* clean Mo(110), MoO2Br2 adsorbed on a full inhibitor layer of acetylacetone (enol) (bound by Hacac → C5H7O2* + ½ H2; 3.3 per nm²), A = 1.54 nm², P = 10 Pa: transition-state theory on r2SCAN+rVV10 (remark: not checked against measurements; it binds more strongly between the inhibitors; rates may be too high at low temperature; the adsorbed precursor is ionized, so this holds only at about one per cell; with estimated vibrations) log10 θ<sub>eq</sub> of the intact molecule at 400 °C, neglecting reactions -7.6
* Cu<sub>2</sub>GeLi (Fm-3m, cubic): RPBE lattice parameter a 5.9798 Å [experiment: a = 5.892 Å (diffraction)]
* alpha-Al<sub>2</sub>O<sub>3</sub>, nearest-neighbor H<sub>i</sub>–V<sub>Al</sub> pair, charge 0, spin 1, about C1 symmetry, nucleus: O with 3 Al at 1.80 to 1.88 Å, 2.8 Å from the atom with the most spin: r2SCAN on HSE06 geometries (remark: the ground state is unsure) electric quadrupole interaction constant eQV_zz/h of O-17 -1.39 MHz, atomic spin population (Voronoi partitioning) 0.094 electrons
* hydroxylated monoclinic HfO2(-111), with 2.3 terminal OH and 2.3 bridging OH per nm², O atom (bonded to Ru; one of 2 alike) of intact adsorbed RuO4, coverage 0.76 per nm²: r2SCAN ΔSCF on r2SCAN+rVV10 geometries (remark: its lab check passed, but had no case like this; less sure, as electrons probably drifted into a level that the hole pulls down) O 1s core-level binding energy (CLBE, from the surface's pre-adsorption vacuum level, aligned to one measured peak) 536.16 eV, E<sub>B</sub>(O 1s) − E<sub>B</sub>(substrate O 1s) 0.95 eV, final-state (screening) contribution to the O 1s binding energy shift from the substrate line -1.25 eV
* amorphous In-Ga oxide (In:Ga = 2:1), In atom (bonded to 5 O; 3.20 Å from the defect) at interstitial H (charge +1; as a hydroxyl; nearest metals Ga at 2.4 Å, In at 2.7 Å, Ga at 2.8 Å, Ga at 3.0 Å and In at 3.2 Å): r²SCAN (remark: such values missed their lab check, which had only other elements; a learned potential made the glass) ¹¹⁵In nuclear quadrupole coupling constant (C_Q) -216 MHz, quadrupolar asymmetry parameter η<sub>Q</sub> 0.59
* TMS-capped α-cristobalite SiO<sub>2</sub>(101) (2.4 OTMS/nm², 2.4 OH/nm²), etch step (*O)Si(CH3)3 + H2O(g) → (*O)Si(CH3)2(OH) + CH4(g) (H2O replacing CH3), 1.63 nm² supercell: rev-vdW-DF2//r2SCAN+rVV10 (remark: r2SCAN+rVV10 missed its lab check on barriers) intrinsic activation energy (relative to the adsorbed reactant) 2.28 eV, E<sub>TS</sub> relative to the separated reactants 1.54 eV, reverse reaction barrier with the products still adsorbed 2.99 eV
* Ta6 cluster on Ti(0001), lowest-energy 3D or upright configuration: PBEsol (remark: the program warned about an electronic state; the slab's magnetism may be an artefact) shortest Ta-Ta distance in the cluster 2.62 Å, d<sub>min</sub>(Ti_surf) 2.51 Å, sum of the Hirshfeld spin moments of the cluster atoms 0.0 μ_B, adhesion energy relative to the free cluster frozen in its supported geometry (positive = bound) 20.61 eV
* YCd3 (Fm-3m), r2SCAN structure: r²SCAN ρλ at constant λ 15.5 ×10⁻¹⁶ Ω m²
* elementary step CH<sub>3</sub>CH<sub>2</sub>C* → CH<sub>3</sub>CHC* + H* on Si-terminated MoSi<sub>2</sub>(10-11) (hexagonal phase): rev-vdW-DF2 (remark: not checked against measurements) reaction energy relative to isolated adsorbed species, without coadsorbate interactions -0.18 eV
* amorphous In-Ga-Zn oxide (In:Ga:Zn = 2:2:1), In atom (bonded to 5 O; 3.66 Å from the defect) at interstitial H (charge -1; as H on metal; nearest metals In at 1.9 Å, In at 1.9 Å, Zn at 3.0 Å, Ga at 3.3 Å and In at 3.4 Å): LAK on r2SCAN geometries (remark: such values missed their lab check, which had only other elements; a learned potential made the glass; usually not the lowest form at this charge) ¹¹⁵In nuclear quadrupole coupling constant (C_Q) -219 MHz
* a-In–Ga–Zn–O with cation ratio In:Ga:Zn = 1:1:4, O atom (bonded to 1 In, 1 Ga and 1 Zn; 3.55 Å from the defect) at an O vacancy holding one H (charge +1; as H on metal; the missing O was bonded to 1 Ga and 2 Zn; nearest metals Zn at 1.9 Å, Ga at 1.9 Å, Zn at 2.3 Å, Zn at 3.5 Å and In at 3.6 Å): r²SCAN (remark: not checked against measurements; a learned potential made the glass; without the cell's charged background, about 0.2 eV higher per unit of positive charge; with the core hole its sign may differ) initial-state chemical shift of the O 1s binding energy from its mean in the defect-free film -0.16 eV, ΔE<sub>B</sub>(O 1s, initial state) with respect to the same site in the defect-free cell 0.04 eV
* reaction W((CH3)3CN)2(N(CH3)2)2* → W(CH3C(CH2)(CH3)N)((CH3)3CN)(N(CH3)2)2* + H* on W(110): harmonic transition-state theory on r2SCAN+rVV10//rev-vdW-DF2 (remark: the same calculation in rev-vdW-DF2 missed its lab check on barriers) log10 of the forward rate coefficient in s⁻¹ at 200 °C 8.1, log10 of the forward rate coefficient in s⁻¹ at 300 °C 9.0, log10 of the forward rate coefficient in s⁻¹ at 400 °C 9.6, log10 of the reverse reaction rate per site in s⁻¹ at unit coverages and 300 °C 1.1, log₁₀ of the surface reaction probability per collision from the gas phase at 300 °C 0.0
* Ni_6 on θ-TaN(0001) terminated by 1 ML NH at the next N sites, lowest-energy geometry found, no chemical reaction with the support: PBEsol (remark: the same calculation in r2SCAN+rVV10 missed its lab check; a larger cell may hold a lower, longer shape; rests on an intact structure that is metastable against reacting with the surface; the program warned about an electronic state; an idealized termination) energy released per atom when isolated adatoms aggregate into the cluster (positive if exothermic) 0.21 eV, ΔE for detaching one adatom to infinite separation on the surface 0.37 eV, energy per atom above the bulk-metal reference 1.97 eV, cohesive energy per atom of the adsorbed cluster, including its bonding to the surface, vs. free atoms (positive = bound) 3.49 eV, reaction energy for dissociation into adsorbed fragments of 4 and 2 atoms 1.08 eV
* an isolated pair of neutral Fe and Nb atoms, lowest electronic state found, head-on collision, by centre-of-mass energy: scalar-relativistic LDA (remark: not checked against measurements) apsis of the collision at 1 eV 1.434 Å, apsis of the collision at 3 eV 1.399 Å, apsis of the collision at 10 eV 1.313 Å, apsis of the collision at 30 eV 1.179 Å, apsis of the collision at 100 eV 0.981 Å, apsis of the collision at 300 eV 0.791 Å
* HI on (1×1)-H/Ru(0001), H at fcc sites, adsorbed as the whole molecule, 0.99 per square nanometre: r2SCAN+rVV10 net Bader charge of the adsorbate 0.00 e, work function change upon adsorption -0.20 eV
* organosilicate glass (SiCOH) with 25% of its bridges as Si-CH<sub>2</sub>-Si (Si<sub>32</sub>C<sub>16</sub>O<sub>48</sub>H<sub>32</sub> model), reaction Si-C + HCl → Si-Cl + H-C of one molecule with one Si-C bond, mean from a sample of 3 typical bonds: rev-vdW-DF2 on r2SCAN+rVV10 geometries (remark: the same calculation in r2SCAN+rVV10 missed its lab check on reaction energies; the glass is a bond-switching model) overall reaction energy from the free gas molecule and guest-free glass to the product (negative if downhill) 0.35 eV
* the reaction Si2Cl6* → SiCl2SiCl3* + Cl* on Si-terminated TiSi(210) (axes b < c < a): r2SCAN+rVV10//rev-vdW-DF2 (remark: not checked against measurements) reaction energy relative to isolated adsorbed species, without coadsorbate interactions -1.70 eV
* freestanding (110)-oriented Hf<sub>0.5</sub>Zr<sub>0.5</sub>O<sub>2</sub> thin film 8 cation layers thick, cut from the ferroelectric orthorhombic Pca2_1 phase, bare faces, alternately stacked Hf and Zr planes, polar direction parallel to c: HSE06 on r2SCAN+rVV10 geometries (remark: not checked against measurements; the k-mesh can miss a band edge) energy from the valence band maximum to the vacuum level (average of both surfaces) 6.51 eV, EA (average of both surfaces) 1.42 eV, calculated energy band gap (counting any surface states) 5.10 eV
* Al substituting for Cu at the asymmetric 37° grain boundary (-4 -3 5)/(-1 0 1) in θ-CuAl2, lowest arrangement found, 6.94 antisite atoms per nm²: RPBE (remark: not checked against measurements; a lower structure may exist) segregation energy averaged over the antisite atoms (from a substitutional site in bulk CuAl<sub>2</sub>, negative = favourable) -0.22 eV
* diamond cubic Si, point defect Ru<sub>Si</sub>, charge q = 0, n<sub>def</sub> = 1×10²⁰ cm⁻³: r2SCAN + T-matrix and Boltzmann transport (remark: this method missed its lab check) thermal conductivity (lattice part, 200 K) 115 W m-1 K-1, thermal conductivity (lattice part, 400 K) 63.0 W m-1 K-1, thermal conductivity (lattice part, 600 K) 44.3 W m-1 K-1
* ordered Sc<sub>0.125</sub>Al<sub>0.875</sub>N (Cm, monoclinic), point defect Ni<sub>Al</sub>, ordered alloy, Wyckoff position 2a, coordinated by 4 N at an average distance of 1.91 Å: HSE06 (remark: this method missed its lab check on levels) free-to-bound emission linewidth at 300 K (electron capture in charge state 0) 0.60 eV
* CNH<sub>2</sub>_ad → NH<sub>2</sub>_ad + C<sub>ad</sub> step on the Ru/Si-terminated RuSi(110) slab (CsCl-type lattice): RPBE//rev-vdW-DF2 (remark: not checked against measurements) reaction energy relative to isolated adsorbed species, without coadsorbate interactions 0.54 eV
* wurtzite GaN (P63mc), As on N's site next to F on N's site, charge 0, atom: F with 3 Ga at 1.92 to 2.46 Å, part of the defect: PBEsol ΔSCF on r2SCAN geometries (remark: such values missed their lab check, which had only other elements) F 1s BE shift referenced to the fluorine-on-nitrogen defect with charge +2 -1.67 eV
* Br<sub>2</sub>La<sub>2</sub>P (P-3m1, trigonal), r2SCAN-optimized geometry: PBEsol + Boltzmann transport with a constant mean free path (remark: the same calculation in r2SCAN missed its lab check; without dispersion, so weakly bound layers or chains may lie too far apart; so anisotropic that a polycrystal's value can lie far from the mean; numerically unsure, as it hardly conducts in one direction) single-band carrier concentration at 295 K from the absolute value of the mean R<sub>H</sub> 1.04 ×10²² cm⁻³
* splitting of surface-bound CH<sub>2</sub>C(CH<sub>2</sub>)NH<sub>2</sub> into surface-bound CH<sub>2</sub>C(CH)NH<sub>2</sub> and one hydrogen adatom on the (001) face of beta-Mo<sub>2</sub>N terminated by molybdenum and nitrogen: RPBE//rev-vdW-DF2 (remark: the program warned about an electronic state) forward barrier E<sub>a</sub>,fwd, referenced to the adsorbed reactant 0.57 eV
* a-In–Ga–Zn–O with cation ratio In:Ga:Zn = 2:1:1, O atom (bonded to 2 In, 1 Ga and 1 Zn at 2.02 to 2.34 Å), no defects, quench #6: r2SCAN with semicore states (remark: such values missed their lab check; a learned potential made the glass) ¹⁷O quadrupolar coupling constant C_Q 2.49 MHz
* clean Si(001)-(2×1) with a top layer of Ge, reaction Sb (second layer) + Ge (top layer) → Sb (top layer) + Ge (second layer) (direct exchange between the top two layers; the two bonded atoms swap places directly, with no adatom or vacancy to help), 2.36 nm² supercell: r2SCAN+rVV10 (remark: not checked against measurements) energy of reaction -0.66 eV, reaction energy to the product at the most stable site found -0.83 eV
* coherent epitaxial W layer on clean c-TaN(100), coverage of 1 monolayer: r2SCAN+rVV10 (remark: depends on the slab's thickness, as the crystal is unstable; a soft, vacancy-free slab, unlike the real crystal; the slab's layers can slide, which moves energies by 0.2 eV) vacuum level relative to the Fermi level 4.51 eV, minimum first-layer–substrate N distance 2.06 Å, Bader atomic charge averaged over the first layer 0.10 e, absolute Hirshfeld spin moment per atom of the top layer 0.57 μ_B, d-band center (ε<sub>d</sub>) of the topmost layer relative to E<sub>F</sub> 0.13 eV
* amorphous In-Ga-Zn oxide (In:Ga:Zn = 4:1:1), O atom (bonded to 2 In and 1 Ga at 1.91 to 2.13 Å), defect-free, quenched sample 4: r2SCAN with semicore states (remark: such values missed their lab check; a learned potential made the glass) ¹⁷O quadrupolar coupling constant C_Q 4.58 MHz
* bare, unpassivated (100) TiN, surface Ti atom (bonded to 5 N, and to N of the adsorbate; 0.1 Å below the adsorbate-free surface's top heavy atom) beside intact adsorbed Hf(NMe2)4, adsorption density 0.86 nm⁻²: RPBE ΔSCF on r2SCAN+rVV10 geometries (remark: its lab check passed, but had no case like this) E<sub>B</sub>(Ti 2p3/2) − E<sub>B</sub>(substrate Ti 2p3/2) -0.11 eV
* gaseous SnMe(OMe)3, name: trimethoxo(methyl)tin: ωB97M-V//ωB97X-D3(BJ) (remark: not checked against measurements) vertical IE 9.85 eV, adiabatic IP 8.96 eV, electron affinity E(optimized neutral) − E(optimized anion) 0.59 eV, anion vertical detachment energy 2.27 eV
* Cu (Fm-3m, cubic), suspended (110)-oriented film, 0.76 nm in thickness,, 6-atomic-layer slab, ordered H adsorption on the top side at a coverage of 5.5 × 10¹⁴ atoms/cm²: RPBE on rescaled r2SCAN geometries (remark: not checked against measurements) adsorption energy per H atom relative to ½ H<sub>2</sub> (negative = bound, no ZPE) -0.06 eV